DFT results

crystal; symmetry; system; measured; method; remark; result
ordered Hf0.5Zr0.5N; P4/mmm; -; -; vdW-DF-cx; -; density of states within about 0.4 eV of the Fermi level 0.309 states/eV per atom
Mo2STe3; P3m1; neutral S interstitial, 24-atom cell; -; DFT-LDA; -; "net spin moment of the cell 0.001 μB; largest spin moment on one atom 0.000 μB"
TiMo7N8; P3m1; -; -; DFT (r2SCAN); -; "lattice constant a 5.742 Å; lattice constant c 5.599 Å"
Cd3Hg2Te5; Cm; Bi substituting for Cd (site 3 of 3), 1 in 9; -; SevenNet-l3i5 (machine-learned potential); -; substitution energy 1.22 eV
AlPt; -; (110)-oriented film, about 13 Å thick, with Mn for the outermost Al; -; DFT-LDA; -; "density of states within about 0.2 eV of the Fermi level 0.509 states/eV per atom; spin polarisation near the Fermi level -2.40 %; largest spin moment on one atom 3.855 μB"
As2S3; C2/m; neutral sulfur vacancy defect (Vac_S) (site 3 of 3), 30-atom cell, As-rich; -; MACE-MPA-0+D3(BJ) (machine-learned potential); -; formation energy 0.70 eV
SnTiZrPb3O9; Pm; -; -; DFT (PBEsol); -; volume 13.6 Å³/atom
Ga2CoFe5Ti4; Amm2; -; -; DFT-LDA; -; "density of states within about 0.4 eV of the Fermi level 0.947 states/eV per atom; spin polarisation near the Fermi level -3.72 %; largest spin moment on one atom 1.521 μB"
ordered In0.5Ga0.5Bi (11-20) surface; P3m1; 6.9 Å film; -; DFT (PBEsol); -; surface energy 0.30 J/m2
tetragonal WSi2; -; neutral nitrogen in an interstitial position (N_i), under -1.2% of biaxial strain in the (001) plane, 27-atom cell; -; DFT (PBEsol); -; largest shift of a host atom 0.218 Å
ZnSiO3; C2/m; (100) surface, 10.0 Å film; -; DFT (PBE); -; electron affinity 4.93 eV
Bi2Sb2SeTe5; Pm; -; -; PBE+D3(BJ); -; mean spacing of the layers 9.980 Å
ZnO; F-43m; (110) surface, 6.4 Å film; -; SevenNet-l3i5 (machine-learned potential); -; surface energy 0.88 J/m2
Sb2SeTe2; R-3m; freestanding sheet, 3 layers; -; DFT-LDA; doubtful; ionization potential 4.78 eV
Sn2GeSeTe2; P3m1; arsenic atom occupying a tellurium lattice site (As_Te) (next to 3 Ge and 3 Sn), 1 in 8; -; DFT (PBEsol); -; "lattice constant a 4.204 Å; lattice constant c 10.69 Å; mean distance from the doped site to its 6 nearest neighbours 2.863 Å; change in volume per atom -2.376 %"
CuInO2; P3m1; (11-20) surface, 5.2 Å film; -; PBE+D3(BJ); -; electron affinity 4.57 eV
MgGeN2; P3m1; silicon atom occupying a germanium lattice site (Si_Ge), 1 in 9; -; PET-OMat-S (machine-learned potential); -; substitution energy -1.84 eV
diamond-cubic Ge; Fd-3m; -; volume 22.63 Å³/atom (diffraction); GFN1-xTB (tight binding); -; volume 24.4 Å³/atom
B11 TiAg; P4/nmm; (110) surface, 8.1 Å film; -; DFT (PBEsol); -; "mean distance to the nearest neighbour 2.769 Å; distance between the film's outermost nuclei 6.075 Å; shortest distance between two atoms 2.713 Å"
SnPdTh (110) surface; F-43m; 14.2 Å film; -; TPSS; -; ionization potential 3.35 eV
ordered GaSe0.5S0.5; P-3m1; freestanding sheet, 1 layer; -; HSE06@PBE; doubtful; ionization potential 6.42 eV
CaBa2B2O6 (100) surface; C2/m; 8.4 Å film; -; DFT (PBEsol); -; ionization potential 4.05 eV
rutile HfO2; P42/mnm; -; HfO2 (monoclinic, P21/c): smallest direct gap 5.61 eV (powder, 300 K, diffuse reflectance); revTPSS; -; calculated smallest direct gap 4.053 eV
RuMnLaSi2; I-4m2; -; -; WC; doubtful: it includes the strain energy of another functional's geometry; formation energy -0.72 eV/atom